DFT results

We ran rev-vdW-DF2 on monoclinic Mo4SSe4Te3 (Pm) and found that its directionally averaged hole effective mass (harmonic mean) is 1.428 m_0.
When orthorhombic HfGeSn2O8 (Immm) is calculated with PW91, the atomic volume is 12.2 Å³ per atom.
When a tin-for-germanium substitution (site 2 of 3) in orthorhombic W4Ge3Si5 (Amm2) (1/6 substitution) is calculated with PBEsol, the mean density of states in a window of roughly ±0.4 eV centred on EF is 0.197 states/eV per atom.
When a β-NiMn(110) slab (10.1 Å thick film) is calculated with PBEsol, the mean density of states in a window of roughly ±0.2 eV centred on EF is 0.674 states/eV per atom, the spin polarization near the Fermi level is -20.62 % and the maximum local spin moment is 3.578 μB.
We ran LDA on In3GaSe3S (Cm) (remark: doubtful: it includes the strain energy of another functional's geometry) and found that its formation energy is -0.51 eV per atom.
When MgZnO2 (I41/amd) is calculated with PBE, the formation energy is -2.02 eV per atom.
When a rhombohedral GaAl3O6(11-20) slab (R-3) (9.8 Å thick film) is calculated with WC, the VBM depth below vacuum is 7.78 eV.
We ran PBE on a (111) slab of W (wolfram) (15.6 Å thick film) and found that its specific surface energy is 3.53 J/m^2. Experimentally, W (Im-3m) has a mean surface energy of 2.8 J/m² (solid-vapor surface).
When a (100) slab of monoclinic NbAs2 (niobium diarsenide) (C2/m) (4.1 Å thick film) is calculated with PBEsol, the ⟨dNN⟩ is 2.557 angstrom, the film thickness (nucleus to nucleus) is 3.287 angstrom and the minimum distance between any two atoms is 2.523 angstrom.
We ran PBE on the (010) surface of Ta2VC3 (C2/c) (4.6 Å film) and found that its vacuum work function is 4.25 eV.
We ran PBEsol0 on CdCl2-type cobalt dichloride and found that its theoretical VBM–CBM gap is 4.79 eV. As measured, it has an optical gap of 3.35 eV (single crystal, charge-transfer absorption edge).
When Bi3SbSeTe5 (Cm) is calculated with SevenNet-l3i5+D3(BJ) (machine-learned potential), the Hill shear modulus is 15.76 GPa, the E_Hill is 41.44 GPa, the ν (Hill average) is 0.315, the polycrystalline longitudinal elastic wave velocity vl is 2.778 km s⁻¹, the shear sound speed (polycrystalline) is 1.445 km s⁻¹ and the Debye temperature from elastic constants is 151.3 K.
We ran r2SCAN on orthorhombic In7GaAs8 (Pmm2) and found that its a is 4.282 angstrom, its unit-cell edge length b is 8.568 angstrom and its unit-cell parameter c is 12.10 angstrom.
When an antimony-for-germanium substitution in orthorhombic GeSiO4 (Cmmm) (1/4 substitution) is calculated with PET-OMat-S (machine-learned potential), the substitution energy is 2.93 eV.
We ran PBE on a neutral oxygen vacancy (6-fold site) in rhombohedral LaYAl2O6 (R32) (40 atoms per supercell, pure elements as reference) and found that its E_form is 6.13 eV.
When a 2D slab of rhombohedral NbS2 (niobium(IV) sulfide) (R-3m) (2 layers thick) is calculated with LDA, the vacuum work function is 5.61 eV.
We ran PBE on tetragonal BaPd2PAs (P4mm) (remark: doubtful) and found that its mean density of states in a window of roughly ±0.4 eV centred on EF is 0.398 states/eV per atom.
We ran PBEsol on the (010) surface of PtPd3Ni2Si3 (Amm2) (10.6 Å film) and found that its vacuum work function is 4.78 eV.
We ran rev-vdW-DF2 on orthorhombic Ti2CTeSe (Cmcm) and found that its average distance d_avg from Se to the 4 nearest atoms is 2.645 angstrom.
We ran MACE-MPA-0 (machine-learned potential) on LiSrSbS3 (P21/c) and found that its formation energy is -1.17 eV per atom.
We ran r2SCAN on a tin-for-silicon substitution (site 3 of 5) in hexagonal Si5C (P-6m2) (1/30 substitution) and found that its mean density of states in a window of roughly ±0.4 eV centred on EF is 0.131 states/eV per atom.
We ran RPBE on zincblende aluminium nitride and found that its atomic volume is 10.9 Å³ per atom. Experimentally, AlN (P63mc) has a volume of 10.43 Å³/atom (diffraction).
We ran PBE on a 2D slab of HfZrSeS3O2 (remark: doubtful: the cell and its end members may not have kept one structure) and found that its mixing energy relative to isostructural HfZrSeS5 and HfZrSeO5 sheets is 149.8 meV atom⁻¹.
We ran PBEsol on CaMg3F8 (Pm-3m) and found that its static εr is 11.1.
We ran r2SCAN+D3(BJ) on a 2D slab of trigonal Ga2SeS (P3m1) (1 layer thick) (remark: doubtful) and found that its VBM depth below vacuum is 6.24 eV.
We ran WC on beta-cobalt metal and found that its mean density of states in a window of roughly ±0.2 eV centred on EF is 1.146 states/eV per atom, its average Fermi velocity is 3.845 10⁵ m/s, its spin polarization near the Fermi level is -73.23 % and its maximum local spin moment is 1.608 μB. Measurements on Co (cubic close-packed (fcc), nanocrystalline, Fm-3m) find an ordered moment of 1.8 μB (film, 21.6 nm, for Co, 300 K, SQUID magnetometry).
We ran PBE on the (0001) surface of Lu (P63/mmc) (16.4 Å film) and found that its specific surface energy is 1.16 J/m^2.
We ran PBEsol on a thin film exposing the (001) face of Fe (elemental iron) (around 7 angstroms thick, outermost iron swapped out for titanium) and found that its mean density of states in a window of roughly ±0.2 eV centred on EF is 1.198 states/eV per atom, its spin polarization near the Fermi level is 17.23 % and its maximum local spin moment is 2.768 μB.
When Sb substituting for Si in Ge3Si3N8 (P-6) (1 in 6) is calculated with LDA, the a is 7.810 angstrom, the unit-cell parameter c is 3.050 angstrom, the avg. dopant–NN distance (4 neighbors) is 2.032 angstrom and the ΔV_atom/V_atom is 4.009 %.
We ran CHGNet 0.3.0 (machine-learned potential) on monoclinic Si9C8As (Cm) (dopant pair: middle) and found that its pair interaction energy (negative = attractive) is -0.401 eV.
When a rocksalt tantalum(IV) carbide(001) slab (11.2 Å thick film) is calculated with PBE, the ⟨dNN⟩ is 2.186 angstrom, the film thickness (nucleus to nucleus) is 9.100 angstrom and the minimum distance between any two atoms is 2.108 angstrom.
When a 2D slab of trigonal ZrSSe (P-3m1) (2 layers thick) is calculated with r2SCAN+rVV10, the VBM depth below vacuum is 6.74 eV.